Calculated properties

When CuLaOSe [P4/nmm] is calculated with DFT (PBEsol) (remark: without LO-TO splitting), the highest zone-center phonon frequency is 437 cm⁻¹.

When RuPdGe2 [P21] (+2.4% biaxial strain in the (001) plane, other dimensions held) is calculated with MACE-MPA-0 (machine-learned potential), the energy relative to the unstrained cell is 13.68 meV/atom and the mean in-plane stress, positive in tension is 5.677 GPa.

We ran DFT (PBEsol) on Ni3PdGe4 [Pm] (uniaxial strain ε = -0.75% along [001]) and found that its lattice constant a is 5.430 Å, its lattice constant b is 3.484 Å, its lattice constant c is 5.832 Å, its density is 8.624 g/cm³, its mean distance to the nearest neighbour is 2.362 Å and its shortest distance from Pd to its first shell of neighbours is 2.420 Å.

When Sr6Li2SbAsO12 [R-3] (+1.6% (11-20) biaxial strain, out-of-plane dimension fixed) is calculated with HSE06@PBE, the calculated band gap is 4.7 eV.

When PtNi3Si4 [Pm] (uniaxial strain ε = -1.2% along [001]) is calculated with r2SCAN meta-GGA, the volume is 13 Å³ per atom.

We ran DFT (PBEsol) on Sn2ZnCdCu4S8 [P-42m] ((001) in-plane biaxial strain of -0.5%) and found that its strain normal to the (001) plane is 0.646 %.

When SnPd3 [Pm-3m] (on the lattice of CoPd3) is calculated with DFT (PBEsol), the bulk modulus is 351 GPa.

When BaAl2HfO6 [Imm2] is calculated with DFT (PBE), the density is 6.867 g/cm³, the mean distance to the nearest neighbour is 2.002 Å, the lattice constant a is 5.537 Å, the lattice constant b is 7.596 Å, the lattice constant c is 5.356 Å and the mean distance from the Hf site to its 5 nearest neighbours is 2.119 Å.

We ran r2SCAN meta-GGA on TaNb4P5 [C2/m] and found that its volume is 16 Å³ per atom.

We ran PBE+D3(BJ) on PbZnTiS4 [R3m] and found that its volume is 22 Å³ per atom.

When VCoO4 [Cmmm] is calculated with DFT (PBE), the density of states within about 0.2 eV of the Fermi level is 0.491 states/eV per atom.

We ran SCAN on MoWO6 [P4/nmm] (remark: doubtful) and found that its hole mass (harmonic mean over directions) is 1.545 m_e.

We ran MACE-MPA-0 (machine-learned potential) on PtNiSi [P3m1] and found that its formation energy is -0.5 eV per atom.

When AlFeLa2O6 [Fm-3m] is calculated with LAK (remark: doubtful: it includes the strain energy of another functional's geometry), the formation energy is -3.2 eV per atom.

When B2PN [P-4m2] (-2.4% biaxial strain in the (001) plane) is calculated with r2SCAN meta-GGA, the lowest optical phonon at the zone centre (negative if imaginary) is 432.9 cm⁻¹.

We ran CHGNet 0.3.0 (machine-learned potential) on cubic antiperovskite ZnFe3C (+1.6% (001) biaxial strain, out-of-plane dimension fixed) and found that its energy relative to the unstrained cell is 6.094 meV/atom and its mean in-plane stress, positive in tension is 5.156 GPa.

In experiments on unstrained NaTa3O8 (Ibam), the volume is 11.05 Å³/atom (diffraction). We ran SevenNet-0+D3(BJ) (machine-learned potential) on NaTa3O8 [Pmmn] (+1.2% uniaxial strain along [010]) and found that its volume is 14 Å³ per atom.

When Ti4HfN5 [Immm] (pressurized to 4 GPa) is calculated with optB88-vdW, the density of states within about 0.2 eV of the Fermi level is 0.418 states/eV per atom.

We ran DFT (PBEsol) on Nb5TaN6 [P-6] and found that its density of states within about 0.4 eV of the Fermi level is 0.139 states/eV per atom.

We ran DFT (PBEsol) on ZnBeS2 [R3m] ((0001) in-plane biaxial strain of +3%) and found that its static dielectric constant is 9.

We ran TPSS on rhombohedral TaBiBa2O6 (remark: doubtful: it includes the strain energy of another functional's geometry) and found that its energy relative to the C2/m structure is 0.46 meV/atom.

We ran PET-MAD-S 1.6 (machine-learned potential) on TiZrHf2O8 [Cmm2] (uniaxial strain ε = -1% along [100]) and found that its energy relative to the unstrained cell is 1.479 meV/atom and its uniaxial stress, positive in tension is -3.938 GPa.

We ran DFT (PBE) on Sr4ScNbSe8 [C2/m] and found that its volume is 29 Å³ per atom.

We ran DFT (PBE) on Pb3Ni8Sr3 [Pnnm] and found that its lattice constant a is 10.54 Å, its lattice constant b is 12.62 Å and its lattice constant c is 4.196 Å.